Sc₃VO₄Cl₄ (#42) was studied in r2SCAN0, where its theoretical VBM–CBM gap equals 4.67 eV.
Within HISS, SrCuH₃ (#36) is found to have a theoretical VBM–CBM gap of 2.46 eV.
hexagonal WSi2 (P6222) (-1% biaxial strain in the (10-10) plane) was studied in GGA-PBEsol, where its theoretical VBM–CBM gap equals 0.00 eV. When WSi2 (hexagonal, P6222) is measured, the band gap is 0.4 eV (film, thermal gap from intrinsic region above 800 K, metastable phase, sheet resistivity vs temperature).
Within HSE06 hybrid DFT, Ca2Mg2Si3Ge3 (Pm) is found to have a theoretical VBM–CBM gap of 0.00 eV.
4H-carborundum (external pressure of 5 GPa) was studied in PBEsol+D3(BJ), where its theoretical VBM–CBM gap equals 2.18 eV. In the lab, SiC (4H, P63mc) at ambient pressure shows a band gap of 3.23 eV (indirect).
Within DD-RSH-CAM, BaAl2O4 (Ama2) (-1% biaxial strain in the (001) plane) is found to have a theoretical VBM–CBM gap of 7.79 eV. In experiments on BaAl2O4 (P63), the optical gap is 6.5 eV (roughly, at 10 K, by ultraviolet excitation spectroscopy, on a powder).
Within GW (G0W0@PBEsol), SnGeHfO6 (P312) is found to have a theoretical VBM–CBM gap of 3.50 eV.
Within r2SCAN meta-GGA, Rh2NiGe (P4/mmm) is found to have a theoretical VBM–CBM gap of 0.00 eV.
Within GGA-PBEsol, Pb₃ZnS₂Se₂ (#160) (remark: doubtful: the gap is so narrow that the bands may be crossed or inverted) is found to have a theoretical VBM–CBM gap of 0.08 eV.
ordered HgSe₀.₅Te₀.₅ (#156) (constrained to the Cd₂SeTe lattice) was studied in DFT-LDA, where its theoretical VBM–CBM gap equals 0.00 eV.
Within mTASK, Ba₅AsP₇ (#8) is found to have a theoretical VBM–CBM gap of 2.02 eV.
Sr₄BeCdP₂As₂ (#6) was studied in HSE06 hybrid DFT, where its theoretical VBM–CBM gap equals 1.04 eV.
LiAgAl₂Te₄ (#82) was studied in HSE06 hybrid DFT, where its theoretical VBM–CBM gap equals 2.75 eV.
Within HSEsol, Na₂AuCl (#225) is found to have a theoretical VBM–CBM gap of 2.00 eV.
Within HISS, Y₄ZnGe₃ (#123) is found to have a theoretical VBM–CBM gap of 0.00 eV.
wurtzite zinc telluride was studied in r2SCANh, where its theoretical VBM–CBM gap equals 2.39 eV. In the lab, ZnTe (P63mc) shows a band gap of 2.3 eV (nanostructure, micro-photoluminescence of single nanowires at room temperature).
Within PBEsol+D3, Al₆P₃As₂Sb (#115) is found to have a theoretical VBM–CBM gap of 0.57 eV.
Within HSE06 hybrid DFT, Zn₆TiO₈ (#225) (uniaxially strained by +1.5% along [111], zero transverse strain) is found to have a theoretical VBM–CBM gap of 3.21 eV.
Within DFT-LDA, Pb2Sn4TeSe5 (C2) (remark: doubtful: the cells may differ in a second way, such as a distortion that only some of them made, so their differences needn't come from the stated change) is found to have a theoretical VBM–CBM gap of 0.00 eV.
Within r2SCAN meta-GGA, Y₂VAsO₈ (#119) is found to have a theoretical VBM–CBM gap of 3.84 eV.
Within r2SCAN meta-GGA, Mg₂La₂Ag₃AuAl₂ (#5) is found to have a theoretical VBM–CBM gap of 0.00 eV.
Within r2SCAN meta-GGA, magnesium germanium nitride (#122) is found to have a theoretical VBM–CBM gap of 3.19 eV. Experimentally, MgGeN2 (Pna21) has a band gap of 4.28 eV (film, optical transmittance).
Li₂MgSnSe₄ (#10) was studied in HISS, where its theoretical VBM–CBM gap equals 0.92 eV. As measured, Li2MgSnSe4 (orthorhombic diamond-like, Pmn21) has a band gap of 2.62 eV (powder, 300 K, UV-vis-NIR diffuse reflectance).
cubic Cs2NaAlF6 (Fm-3m) (+2% biaxial strain in the (001) plane) was studied in DD-r2SCANH, where its theoretical VBM–CBM gap equals 12.39 eV.